Calculated properties

Fe3PtB2 [Fmm2]
functional: AM05
N(E) within ~0.2 eV of EF: 0.649 states/eV per atom
spin polarization near EF: -22.05 %
max. atomic spin moment ms: 1.976 μ_B

CdHg3SeTe3 [P4/mmm]
functional: PBEsol+D3
N(E) within ~0.2 eV of EF: 0.507 states/eV per atom

W [Im-3m]
functional: LDA
elastic modulus C44: 145.9 GPa
Voigt-Reuss-Hill Poisson ratio ν_VRH: 0.302
speed of sound (longitudinal, polycrystalline): 5.290 km/s
vt (polycrystal): 2.817 km/s
Debye characteristic temperature from elastic data: 376.7 K
measured: C44 = 151.4 GPa (single crystal), Poisson's ratio = 0.28 (polycrystal, 295 K), longitudinal speed of sound = 5180 m/s, or 5.18 km/s (298 K, annealed), transverse speed of sound = 2870 m/s (bcc), Debye temperature = 383 K (calorimetric, limit T to 0 K)

PbHgSSe [R3m]
functional: WC
average volume per atom: 30.9 Å³/atom

ScNi5 [P6/mmm]
functional: PBEsol
net spin moment: 0.21 Bohr magnetons per atom

wurtzite HgTe
functional: PET-MAD-S 1.6 (machine-learned potential)
average volume per atom: 35.6 Å³/atom
measured: HgTe (F-43m): volume = 33.50 Å³/atom (diffraction)

rock-salt SnSb [Fm-3m], +2.4% biaxial strain in the (001) plane
functional: r2SCAN+rVV10
average volume per atom: 29.7 Å³/atom
measured: unstrained SnSb (Fm-3m): volume = 28.79 Å³/atom (diffraction)

TaNbP2 [Imm2]
functional: PET-OMat-S (machine-learned potential)
lowest ω_opt(Γ) (< 0 if imaginary): 155.5 1/cm

Al4GaB7N12 [P3m1]
functional: HSE03
computed min. direct gap: 3.830 eV

In5BP2As4 [P1]
functional: PBE
volumetric mass density: 4.926 g/cm3
nearest-neighbor distance averaged over all atoms: 2.385 Å
cell length a: 4.347 Å
unit-cell parameter b: 7.210 Å
unit-cell parameter c: 10.95 Å
mean distance d_avg of the 4 nearest atoms from the B site: 2.388 Å

Li2ZnSnS4 [I-42m]
functional: LDA
computed band-gap energy: 1.55 eV
measured: Li2ZnSnS4 (phase not stated): band gap = 2.87 eV

RhCo3 [Pm-3m]
functional: PBE
net spin moment: 1.47 Bohr magnetons per atom